First-principles data

According to DFT (PBE), a neutral In-on-Al antisite defect (6-fold site) in monoclinic Sc2InAl2N5 (Cm) (calculated in a cell of 30 atoms) has a calculated width of the largest electronic gap close to EF of 1.821 eV and a calculated E_LUMO − E_HOMO of 1.821 eV.

At the DFT (PBEsol) level, a Te substitutional on Se (next to 3 Cd and 1 Zn) in trigonal CdZnSe2 (P3m1) (1-in-16 replacement) shows a calculated width of the largest electronic gap close to EF of 0.414 eV and a calculated E_LUMO − E_HOMO of 0.414 eV. In experiments on undoped CdZnSe2 (alloy, F-43m), the band gap is 2.1 eV (experimental value quoted from Adachi's 2009 compilation).

According to DFT (PBEsol), a neutral In-on-Al antisite defect in tetragonal In2GaAlN4 (I-4) (biaxially strained by +1.5% in the (001) plane, cell of 32 atoms) has a calculated width of the largest electronic gap close to EF of 0.639 eV and a calculated E_LUMO − E_HOMO of 0.639 eV.

At the HSE06@PBE level, a Sn substitutional on Ge (site 4 of 5) in rhombohedral Ge5Si9 (R3m) (1-in-15 replacement) (remark: doubtful) shows a calculated width of the largest electronic gap close to EF of 0.771 eV.

At the HSEsol level, gamma-HMnO2 shows a calculated width of the largest electronic gap close to EF of 3.124 eV, a calculated E_LUMO − E_HOMO of 3.124 eV and a highest spin moment of any atom of 3.275 Bohr magnetons.

At the DFT (PBEsol) level, rhombohedral Sc3InN4 (R-3m) shows a calculated width of the largest electronic gap close to EF of 0.575 eV and a calculated E_LUMO − E_HOMO of 0.575 eV.

At the hybrid DFT (HSE06) level, rhombohedral MgZnSn2O6 (R3) shows a calculated width of the largest electronic gap close to EF of 3.763 eV and a calculated E_LUMO − E_HOMO of 3.763 eV.

At the DFT (r2SCAN) level, a Zr substitutional on Sc in orthorhombic Sc2InN3 (Immm) (Zr doping level: 25%) shows a calculated width of the largest electronic gap close to EF of 1.388 eV and a calculated E_LUMO − E_HOMO of 0.000 eV.

According to DFT (PBEsol), a neutral missing Te atom (site 1 of 3) in trigonal Zn2SeTe (P3m1) (calculated in a cell of 36 atoms) has a calculated width of the largest electronic gap close to EF of 0.377 eV and a calculated E_LUMO − E_HOMO of 0.377 eV. In the lab, undoped ZnSe0.5Te0.5 (alloy, F-43m) shows a band gap of 2.3 eV.

According to AM05, a neutral missing Li atom in orthorhombic KNaLi2Te2 (Pmma) (calculated in a cell of 24 atoms) has a calculated width of the largest electronic gap close to EF of 2.102 eV and a calculated E_LUMO − E_HOMO of 0.000 eV.

At the DFT (r2SCAN) level, a neutral missing O atom (site 4 of 4) in monoclinic Ta3NbN4O4 (Cm) (calculated in a cell of 36 atoms) shows a calculated width of the largest electronic gap close to EF of 1.670 eV and a calculated E_LUMO − E_HOMO of 0.403 eV.

According to DFT (PBEsol), hexagonal Mg2Sn3O8 (P63mc) has a calculated width of the largest electronic gap close to EF of 2.169 eV and a calculated E_LUMO − E_HOMO of 2.169 eV.

At the DFT (PBEsol) level, a neutral missing N atom (site 7 of 8) in monoclinic Ge5SiN8 (Pm) (calculated in a cell of 28 atoms) shows a calculated width of the largest electronic gap close to EF of 0.709 eV and a calculated E_LUMO − E_HOMO of 0.000 eV.

According to HSEsol, rhombohedral Zr2IrAuSn2 (R3m) has a calculated width of the largest electronic gap close to EF of 1.560 eV and a calculated E_LUMO − E_HOMO of 1.560 eV.

At the DFT (r2SCAN) level, a Mn substitutional on Zn (site 4 of 4) in monoclinic CdZn2O3 (Cm) (Mn doping level: 8.33%) shows a calculated width of the largest electronic gap close to EF of 0.383 eV and a calculated E_LUMO − E_HOMO of 0.000 eV.

According to DFT (PBEsol), rhombohedral GeSe (R3m) has a calculated width of the largest electronic gap close to EF of 0.427 eV and a calculated E_LUMO − E_HOMO of 0.427 eV. As measured, GeSe (Pnma) has a band gap of 1.13 eV (single crystal, room-temperature absorption).

According to optB88-vdW, trigonal MoWSe3Te (P3m1) has a calculated width of the largest electronic gap close to EF of 0.611 eV and a calculated E_LUMO − E_HOMO of 0.611 eV.

According to DFT (PBEsol), orthorhombic Na2SiO3 (Cmc21) has a calculated width of the largest electronic gap close to EF of 3.893 eV and a calculated E_LUMO − E_HOMO of 3.893 eV.

At the hybrid DFT (HSE06) level, rhombohedral BAlP2 (R3m) (remark: doubtful) shows a calculated width of the largest electronic gap close to EF of 1.258 eV and a calculated E_LUMO − E_HOMO of 1.258 eV.

At the mBJ level, rhombohedral Cr2O3 (R-3c) shows a calculated width of the largest electronic gap close to EF of 3.443 eV and a calculated E_LUMO − E_HOMO of 3.443 eV. In the lab, Cr2O3 (R-3c) shows a band gap of 3.3 eV (crystalline).

According to mBJ, As substituting for S in galena (PbS) (Fm-3m) (1 in 16) has a calculated width of the largest electronic gap close to EF of 0.927 eV and a calculated E_LUMO − E_HOMO of 0.000 eV. In the lab, undoped PbS (Fm-3m) shows a band gap of 0.41 eV (bulk).

At the DFT-LDA level, a neutral missing S atom (site 3 of 6) in monoclinic Cd5HgS6 (Pm) (calculated in a cell of 24 atoms) shows a calculated width of the largest electronic gap close to EF of 0.935 eV and a calculated E_LUMO − E_HOMO of 0.935 eV.

According to hybrid DFT (HSE06), trigonal LaY2LuO6 (P3m1) has a calculated width of the largest electronic gap close to EF of 5.551 eV and a calculated E_LUMO − E_HOMO of 5.551 eV.

According to AM05, a neutral missing Sn atom (site 2 of 2) in orthorhombic Sn3GeO8 (Cmmm) (calculated in a cell of 24 atoms) has a calculated width of the largest electronic gap close to EF of 1.003 eV and a calculated E_LUMO − E_HOMO of 0.000 eV.

According to PBE+D2, orthorhombic LiZnSb (Cmc21) has a calculated width of the largest electronic gap close to EF of 0.407 eV and a calculated E_LUMO − E_HOMO of 0.407 eV.

According to DFT-LDA, a Pb substitutional on Al in rhombohedral GaAlAsSb (R3m) (1-in-7 replacement) has a calculated width of the largest electronic gap close to EF of 0.421 eV and a calculated E_LUMO − E_HOMO of 0.000 eV.

According to revPBE+D3, a neutral native Ga interstitial in monoclinic Ga5As4Sb (Cm) (calculated in a cell of 30 atoms) has a calculated width of the largest electronic gap close to EF of 0.230 eV and a calculated E_LUMO − E_HOMO of 0.000 eV.

At the HSE03 level, a Pb substitutional on In (site 1 of 2) in monoclinic Sc4In3N7 (C2/m) (Pb doping level: 8.33%) shows a calculated width of the largest electronic gap close to EF of 1.266 eV, a calculated E_LUMO − E_HOMO of 0.379 eV, a net spin magnetisation per cell of 1 Bohr magnetons and a highest spin moment of any atom of 0.162 Bohr magnetons.

According to DFT (PBEsol), a P substitutional on O (site 1 of 5) in orthorhombic HfWO5 (Pmc21) (P doping level: 10%) has a calculated width of the largest electronic gap close to EF of 0.659 eV and a calculated E_LUMO − E_HOMO of 0.659 eV.

According to hybrid DFT (HSE06), a neutral missing Te atom in monoclinic Ba2OTe (C2/m) (biaxially strained by +0.75% in the (11-20) plane (ordered-cell indices), supercell of 36 atoms) has a calculated width of the largest electronic gap close to EF of 0.936 eV, a calculated E_LUMO − E_HOMO of 0.000 eV, a net spin magnetisation per cell of 2 Bohr magnetons and a highest spin moment of any atom of 0.019 Bohr magnetons. Measurements on undoped Ba2OTe (P4/nmm) find a band gap of 2.93 eV (single crystal, optical absorption edge).

At the PBE+D3(BJ) level, a Mg substitutional on Ga in 3C-GaP (Mg doping level: 25%) shows a calculated width of the largest electronic gap close to EF of 1.316 eV and a calculated E_LUMO − E_HOMO of 0.000 eV. In experiments on undoped GaP (F-43m), the band gap is 2.26 eV (300 K).

At the HSE06@PBE level, a neutral missing O atom (site 1 of 2) in orthorhombic SiO2 (Pna21) (calculated in a cell of 24 atoms) shows a calculated width of the largest electronic gap close to EF of 6.844 eV and a calculated E_LUMO − E_HOMO of 6.844 eV. As measured, undoped SiO2 (amorphous, fused silica) has a band gap of 9.0 eV (298 K).